[PBEsol ΔSCF estimate, scaled to measurement] SrF2 [Pnma]: estimated position of the lowest-energy 4f–5d absorption of trivalent cerium = 4.98 eV
[PBEsol ΔSCF, scaled to measurement] Bi1 Cl2 La1 O2 [Pmma]: estimated position of the lowest-energy 4f–5d absorption of trivalent cerium = 3.83 eV